Computed values

Crystal & Space group & Theory & ΔH$_f$ [eV atom⁻¹] & experiment \\
\hline
BiPb$_2$Au$_3$ & P3m1 & r²SCAN & -0.05 & - \\
Na2Nb4O11 & R3c & r²SCAN & -2.81 & - \\
Al$_3$Ni$_2$La & P6/mmm & r²SCAN & -0.59 & - \\
ScLiAs & Pnma & r²SCAN & -1.08 & - \\
Ti4SnN3 & P63/mmc & r²SCAN & -1.55 & - \\
ScLa$_3$ & Pm-3m & r2SCAN+rVV10 & 0.05 & - \\
LaSrLiCl$_6$ & P3 & r2SCAN+rVV10 & -2.71 & - \\
Li3CrO4 & P2/c & r2SCAN+U & -2.10 & - \\
PbYb & P4/mmm & r²SCAN & -0.64 & formation enthalpy = -116.9 kJ/mol, or -0.6058 eV/atom (298 K, Knudsen effusion mass spectrometry) \\
In$_4$Zr$_3$Sc$_5$N$_4$ & P3m1 & r²SCAN & -1.31 & - \\
In$_3$Ti$_9$H$_2$ & R-3m & r²SCAN & -0.28 & - \\
Ru$_2$CaAs$_2$ & I4/mmm & PBEsol & -0.66 & - \\
Zn2SnO4 & P4122 & r²SCAN & -1.73 & - \\
Sc$_2$Pb$_2$O$_5$ & Pbam & r²SCAN & -2.55 & - \\
NbCeSrKO$_6$ & F-43m & r2SCAN+rVV10 & -3.12 & - \\
Cu$_3$LiS$_8$ & C2/m & r²SCAN & -0.31 & - \\
MgGe$_3$Te$_4$ & R3m & r2SCAN+rVV10 & -0.28 & - \\
NaCaCN$_5$ & P2/m & r²SCAN & -0.55 & - \\
In$_2$CdPd$_2$ & P-3m1 & PBEsol & -0.45 & - \\
Al$_3$ZnPt$_2$ & Pn-3m & r2SCAN+rVV10 & -0.78 & - \\
CuNb$_2$N & P6$_3$/mmc & PBE & -0.45 & - \\
K3Be2F7 & C2 & r2SCAN+rVV10 & -3.36 & - \\
Ru$_3$NbC & Pm-3m & r²SCAN & -0.05 & - \\
La3B2N3 & P2/m & PBEsol & -1.17 & - \\
Pd$_2$LaP$_2$ & I4/mmm & optB86b-vdW & -1.03 & - \\
SbPSe$_3$ & Cc & r2SCAN+rVV10 & -0.11 & - \\
Rh$_3$AcB$_2$ & P6/mmm & r²SCAN & -0.63 & - \\
Cu$_3$LiS$_2$ & R3m & HSE06 & -0.56 & - \\
FrBaRhH6 & F-43m & r²SCAN & -0.48 & - \\
CaB2C2 & I4/mcm & HSE06 & -0.35 & - \\
Mg$_2$LiNaAs$_2$ & P4/nmm & r2SCAN+rVV10 & -0.82 & - \\
Al$_2$CeBaO$_6$ & P4/mmm & r²SCAN & -3.33 & - \\